Calculations on Na2WO4 (space group Fd-3m) with HSE06, corrected for spin-orbit coupling yield a theoretical smallest direct gap of 6.70 eV.
With vdW-DF2, we obtain for eulytine (bismuth orthosilicate) a theoretical smallest direct gap of 3.81 eV. Measurements on it find an optical gap of 4.35 eV (single crystal, transmission cut-off wavelength).